{"formula": "Ni3TeO6", "sg": "R3", "case": "V substituting for Te, 1 in 4", "xc": "PBEsol", "lattice parameter a [Å]": 5.013, "unit-cell parameter c [Å]": 13.70, "average distance from the impurity site to the 6 nearest atoms [Å]": 1.931, "relative change in volume per atom [%]": -2.517}
{"formula": "AlCr2O6V", "sg": "R3", "xc": "PBE", "remark": "not the ground state", "calculated E_gap [eV]": 0.2}
{"formula": "AlB2-type zirconium diboride", "sg": "P6/mmm", "case": "neutral native B interstitial, 24-atom cell", "xc": "PBE", "maximum host-atom displacement [Å]": 0.705}
{"formula": "CaCu5-type Co5Gd", "xc": "PBEsol", "magnetization M [μB per atom]": 2.3, "lab value": "saturation moment per atom 0.2283 μB (low-temperature experimental moment)"}
{"formula": "Ge3N8Si2Sn", "sg": "C2", "xc": "r2SCAN", "calculated widest gap in the density of states around EF [eV]": 2.406, "calculated HOMO-LUMO gap [eV]": 2.406}
{"formula": "AgCuIn4(100) surface", "sg": "I422", "case": "6.9 Å film", "xc": "r2SCAN", "density of states within about 0.2 eV of the Fermi energy [states/eV per atom]": 0.418}
{"formula": "α-lithium gallate(11-20) surface", "case": "8.7 Å film", "xc": "PBEsol", "ionization potential [eV]": 6.0}
{"formula": "LaYO2H2", "sg": "P4/nmm", "xc": "LDA", "remark": "doubtful: it includes the strain energy of another functional's geometry", "ΔE_mix vs. P4/nmm LaOH and P4/nmm YOH [meV atom⁻¹]": 20.38}
{"formula": "Si4TiZr(010) surface", "sg": "Amm2", "case": "7.2 Å film", "xc": "r2SCAN", "density of states within about 0.2 eV of the Fermi energy [states/eV per atom]": 0.649}
{"formula": "AlGa2N3(100) surface", "sg": "Imm2", "case": "7.9 Å film", "xc": "PBE", "ionization potential [eV]": 5.6}
{"formula": "Al5W(10-10) surface", "sg": "P6_322", "case": "12.8 Å film", "xc": "revPBE", "work function [eV]": 3.8}
{"formula": "Sb2SeTe2", "case": "neutral Sb monovacancy (next to 6 Te) in a sheet, 35-atom cell", "xc": "PBEsol", "remark": "doubtful: the moment doesn't fit the electron count, so bands are partly filled on this k-mesh", "M_tot per cell [μ_B]": 0.777, "largest single-site spin moment (m_max) [μ_B]": 0.078}